r2SCAN meta-GGA run on RbBa7Sc4Nb4O24 (P-43m) finished: cell volume per atom = 14 Å3/atom
r2SCAN meta-GGA run on Zr13N15 (C2/m) finished: cell volume per atom = 13 Å3/atom
r2SCAN meta-GGA run on Cs2NaGdH6 (Fm-3m, #225) finished: cell volume per atom = 20 Å3/atom
r2SCAN meta-GGA run on BeSn2Si2O7 (P-42_1m, #113) finished: cell volume per atom = 15 Å3/atom
r2SCAN meta-GGA run on BeAl2SiN4 (C222_1, #20) finished: cell volume per atom = 10 Å3/atom
r²SCAN+U+rVV10 run on CoHPO3·H2O (P1, #1) finished: cell volume per atom = 12 Å3/atom [measured: CoPH3O4 (Pca21): volume 10.02 Å³/atom (diffraction)]
r2SCAN meta-GGA run on Al5O6(AsO4) (P1, #1) finished: cell volume per atom = 10 Å3/atom
HSEsol run on copper selenophosphate (I-42m, #121) finished: cell volume per atom = 20 Å3/atom [measured: Cu3PSe4 (Pmn21): volume 20.39 Å³/atom (diffraction)]